Simulation summary

MgIn2As2 (space group P63/mmc)
functional: r2SCAN
elastic constant C11: 99.1 GPa
elastic constant C12: 33.6 GPa
elastic constant C13: 29.4 GPa
elastic constant C33: 115 GPa
elastic constant C44: 22.2 GPa

Al5RuLa (space group P4/mmm)
functional: r2SCAN
average net Bader charge per La atom: 1.00 e
average net Bader charge per Ru atom: -4.34 e
average net Bader charge per Al atom: 0.67 e

LiPr2C2N4F3 (space group C2/c)
functional: r2SCAN
remark: 4f levels left out
bandgap pressure coefficient α_P: 8.5 meV/GPa
theoretical derivative of the band gap with respect to ln V: -0.83 eV
theoretical volume deformation potential of the minimum direct band gap: -1.95 eV
hydrostatic bulk modulus: 97.8 GPa

InCu2IrSc4 (space group R-3m)
functional: r2SCAN
K_0: 103 GPa

Cu2Y2Sr2O7 (space group Ima2)
functional: r2SCAN
Néel transition temperature: 222 K
T_MF: 379 K
asymptotic Curie temperature: -329 K
total magnon bandwidth W_mag: 437 meV
maximum magnon propagation speed: 130 km/s

PdCrS2 (space group P63/mmc)
functional: r2SCAN
Pd 4d contribution to N(E_F) in states per eV per Pd atom: 0.72
Cr 3d contribution to N(E_F) in states per eV per Cr atom: 0.53
S 3p contribution to N(E_F) in states per eV per S atom: 0.21

CuGaAlO4 (space group P4122)
functional: HSE06
theoretical E_g^dir: 3.84 eV

Pd2CaSiAs (space group I4mm)
functional: r2SCAN
modulus of rigidity: 36.5 GPa
Young's modulus (Y): 98.5 GPa
Poisson's ratio ν: 0.35
mass density: 6.58 g cm⁻³
hydrostatic bulk modulus: 107 GPa
A_U: 0.82

Pt3RhGe2 (space group Pmc2_1)
functional: r2SCAN
atomic volume: 15.1 Å^3/atom

ZnFeSc2 (space group P4/mmm)
functional: r2SCAN
μ_0M_s: 0.20 T
spin polarization at the Fermi level: -25 %

GaIrNi2 (space group P4/mmm)
functional: r²SCAN + spin-orbit coupling
magnetocrystalline anisotropy K: 2.41 MJ/m³
MAE: 0.37 meV per magnetic atom
μ₀H_a: 24 T
hardness parameter κ: 7.01
BH_max limit: 12 kJ/m³
net spin magnetization: 0.25 T

Ga4Ir5La2 (space group Fmmm)
functional: r2SCAN
modulus of rigidity: 59.5 GPa
Young's modulus (Y): 158 GPa
Poisson's ratio ν: 0.33
mass density: 12.2 g cm⁻³
hydrostatic bulk modulus: 149 GPa
A_U: 0.21

Cu2BaP2 (space group I4/mmm)
functional: r2SCAN
magnitude of C_Q(Cu): 3.30 MHz
highest pure quadrupole resonance frequency of copper: 1.65 MHz
EFG V_zz (P): 10.7 ×10²¹ V/m²
asymmetry parameter of the electric field gradient at P: 0.00

Ni15Fe2Y2 (space group R-3m)
functional: r2SCAN
(ρλ)_max (worst transport axis): 16.4 ×10⁻¹⁶ Ω m²
transport spin polarisation: 60 %

Sr2GeCl6 (space group P2_1/c)
functional: r²SCAN+rVV10
average electron effective mass: 1.90 mₑ

SnCrZnS4 (space group Imma)
functional: r2SCAN
free-carrier plasma frequency: 2.45 eV
Fermi-surface rms average of v_F: 3.38 ×10⁵ m/s
ρ_0λ product: 30.9 ×10⁻¹⁶ Ω m²
lowest free-carrier plasma energy: 2.24 eV
max. plasma freq.: 2.82 eV
ρλ product along the best axis: 27.3 ×10⁻¹⁶ Ω m²

AlMg6Ba2 (space group C2/m)
functional: r2SCAN
ε_1 at 633 nm: -10
imaginary part of the dielectric constant at a wavelength of 633 nm: 17

Ru4Gd3Si12 (space group Cmce)
functional: r2SCAN
elastic constant C44: 96.5 GPa
elastic constant C55: 97.9 GPa
elastic constant C66: 95.7 GPa

CrMg3H8 (space group P2_12_12_1)
functional: r2SCAN
average Bader volume of Mg: 5.7 Å3
average Bader volume of Cr: 10.9 Å3
average Bader volume of H: 8.6 Å3

WSiO5 (space group C2/c)
functional: r2SCAN
electron effective mass in a direction tilted 3 degrees from the c axis: 0.62 mₑ
m_e* (3° from a*): 1.4 mₑ
electron m* (∥ b): 9.8 mₑ

GeO2 (space group C2)
functional: r2SCAN
atomic volume: 16.2 Å^3/atom
measured: GeO2 (P42/mnm): volume = 9.23 Å³/atom (diffraction)

RbNbOBr2Cl2 (space group C2)
functional: r²SCAN+rVV10
electron effective mass at 9° from the normal to the ab plane: 1.1 mₑ
electron m* (∥ b): 5.9 mₑ
electron effective mass m_e* at 9° from a: 12 mₑ

Hf2Ni2AlSb (space group I-42d)
functional: r2SCAN
electron density-of-states effective mass: 0.94 mₑ
effective density of states for electrons at T = 300 K: 2.3e+19 cm⁻³
CB1–CB2 separation: 0.00 eV
hole effective mass m_h*: 1.3 mₑ
m*_DOS,h: 6.2 mₑ
VB effective density of states at 300 K: 3.9e+20 cm⁻³

Co2PdSe4 (space group C2/m)
functional: r2SCAN
absorption cross section per particle volume (C_abs/V) for a small sphere immersed in water, 400 to 700 nm: 20 μm²/μm³
absorption cross section per particle volume (C_abs/V) for a small sphere immersed in water, 700 to 1350 nm: 5.7 μm²/μm³